Calculated properties

## TaLaN2O (space group P21/m, #11), point defect C_N (4-fold site), 1 in every 12 substituted
HSE06 results
computed widest DOS gap near the Fermi level EF: 1.533 eV
computed electronic gap between occupied and empty levels: 1.533 eV
total spin moment per cell: 1 Bohr magnetons
largest local spin magnetic moment μ_spin: 0.480 Bohr magnetons
observed: undoped TaLaN2O (C2/m): band gap 1.99 eV (powder, diffuse reflectance)

## wurtzite GaP (space group P63mc)
GW (G₀W₀@r²SCAN) results
computed widest DOS gap near the Fermi level EF: 2.196 eV
computed electronic gap between occupied and empty levels: 2.196 eV
observed: GaP (P63mc): band gap 2.19 eV (nanostructure, film, 10 K, photoluminescence excitation)

## Zn2MgSSe2 (space group I-4m2, #119)
r²SCAN+D3(BJ) results
computed widest DOS gap near the Fermi level EF: 2.449 eV
computed electronic gap between occupied and empty levels: 2.449 eV

## Sr3GeN3 (space group R-3, #148)
BLYP results
computed widest DOS gap near the Fermi level EF: 0.444 eV
computed electronic gap between occupied and empty levels: 0.423 eV

## RbCl3 (space group R-3m, #166), point defect Br_Cl (4-fold site), 1 in every 24 substituted
r²SCAN+D3(BJ)-ATM results
computed widest DOS gap near the Fermi level EF: 2.784 eV
computed electronic gap between occupied and empty levels: 2.784 eV

## HfGeO4 (space group C2/c, #15), point defect Na_Ge, 1 in every 4 substituted
M11 results
computed widest DOS gap near the Fermi level EF: 3.978 eV
total spin moment per cell: 3 Bohr magnetons
largest local spin magnetic moment μ_spin: 0.652 Bohr magnetons

## Ga4In3ScN8 (space group Pm, #6)
HSE06 results
computed widest DOS gap near the Fermi level EF: 1.807 eV
computed electronic gap between occupied and empty levels: 1.807 eV

## Al3In2As4Sb (space group I-4m2, #119)
PBEsol results
computed widest DOS gap near the Fermi level EF: 0.616 eV
computed electronic gap between occupied and empty levels: 0.616 eV

## ordered WS0.5Se1.5 (space group P3m1, #156), point defect Mo_W (site 4 of 4), 1 in every 12 substituted
HSE06 results
computed widest DOS gap near the Fermi level EF: 1.288 eV
computed electronic gap between occupied and empty levels: 1.288 eV

## LiH3O2 (space group C2/m, #12), point defect P_O (3-fold site), 1 in every 16 substituted
PBEsol results
computed widest DOS gap near the Fermi level EF: 2.481 eV
computed electronic gap between occupied and empty levels: 0.648 eV

## Zn2HgCdS4 (space group P-42m, #111)
DSH results
computed widest DOS gap near the Fermi level EF: 2.283 eV
computed electronic gap between occupied and empty levels: 2.283 eV

## Zn3Si3WO12 (space group R3)
OFR2 results
computed widest DOS gap near the Fermi level EF: 3.780 eV
computed electronic gap between occupied and empty levels: 3.780 eV